When monoclinic ordered Ge0.5Si0.5O2 (P21/c, no. 14) is calculated with DFT-PBE, the volume is 8.9 Å3/atom.
We ran PET-OMat-S (machine-learned potential) on cubic Fe3NRh (Pm-3m, no. 221) and found that its volume is 11.3 Å3/atom.
We ran DFT-PBEsol on KInSTe (Pmm2) and found that its volume is 36.1 Å3/atom.
We ran optB88-vdW on rhombohedral C3Hf2NZr2 (R-3m, no. 166) and found that its volume is 12.7 Å3/atom.
When ZrSiO4 (P-4m2) is calculated with DFT-PBEsol, the volume is 10.0 Å3/atom. Measurements on ZrSiO4 (I41/amd) find a volume of 10.88 Å³/atom (diffraction).
We ran PBE+rVV10L on KMgScN2 (P-4m2) (+0.8% uniaxial strain along [001]) and found that its volume is 19.4 Å3/atom.
When monoclinic CoNiRu2Si8 (Cm, no. 8) (-3% [001] uniaxial strain) is calculated with DFT-r2SCAN, the volume is 13.4 Å3/atom.
When Zn5STe4 (R3m) (+2.4% biaxial strain in the (0001) plane) is calculated with DFT-PBEsol, the volume is 27.0 Å3/atom.